DFT results

compound; space group; case; measured; method; remark; work function [eV]
Si2CGe(11-20); P3m1, trigonal; 8.7 Å film; -; PW91; -; 4.4
PdNi5; -; (100) slab, about 8 Å thick ({110} on the underlying cubic axes); -; GGA-PBEsol; -; 4.7
PdNiBi2; P-3m1; (11-20) surface, 8.4 Å film; -; GGA-PBEsol; -; 4.4
hcp Ru(0001); -; 8.5 Å film; work function 5.4 eV (hcp, single crystal, (0001) face); r²SCAN; -; 5.0
FeSb2(0 0 1); Pnnm, orthorhombic; 7.8 Å film; -; GGA-PBEsol; doubtful; 4.4
CoPdNi; -; (11-20) film, about 8 Å thick, with In for the outermost Pd; -; PW91; -; 4.0
Hf2Pd(1 0 0); I4/mmm, tetragonal; 4.9 Å film; -; BLYP; -; 2.9
body-centered cubic Mo(1 1 0); -; 20.1 Å film; work function 4.95 eV ((110) face); GGA-PBE; -; 4.5